Simulation summary

With r²SCAN+D3(BJ), we obtain for Au2ScGaO4 (gold scandium gallium oxide) (P-3m1) a C33 of 439.8 GPa, a C44 of 21.98 GPa, a Poisson's ratio (Hill) of 0.362, an aggregate compressional wave velocity V_P of 4.990 km s⁻¹, a v_t (polycrystal) of 2.317 km s⁻¹ and a Debye temperature Θ_D from the average sound velocity of 332.6 K. Calculations on Cu2Co3Ni3 (R-3m) (at 20 GPa) with DFT-PBE yield a mean atomic volume of 10.3 Å^3/atom. With MACE-MPA-0+D3(BJ) (machine-learned potential), we obtain for 2H-GaCuO2 (P63/mmc) (remark: without LO-TO splitting) a highest optical phonon frequency at Γ of 686 cm^-1. As measured, GaCuO2 (rhombohedral delafossite, R-3m) has a highest zone-centre phonon of 729 cm⁻¹ (Raman spectroscopy). With DFT-PBE, we obtain for cubic CdTe (ε_[111] = +0.5%, uniaxial) a mean atomic volume of 36.9 Å^3/atom. When unstrained CdTe (F-43m) is measured, the volume is 34.01 Å³/atom (diffraction). With DFT-r2SCAN, we obtain for TiNbGe4 (titanium niobium germanide) (F222) a N(E) within ~0.2 eV of E_F of 0.335 states/eV per atom. Calculations on SnGe6SeTe6 (Cm) with DFT-r2SCAN yield a hole conductivity effective mass (directional harmonic mean) of 0.178 m0. Calculations on HfZrSiGe (Pm) (lattice parameters set to ZrTiSiGe values) with DFT-PBEsol yield an average nearest-neighbor distance ⟨d_NN⟩ of 2.566 angstrom and a Hf-site bond length averaged over the 7 nearest neighbours of 2.717 angstrom. With DFT (LDA), we obtain for KRbSn2O3 (potassium rubidium tin oxide) (R-3m) ((0001) plane strained biaxially by +1.6%, remaining dimensions unchanged) (remark: doubtful) an ε_∞ (isotropic average) of 5.468.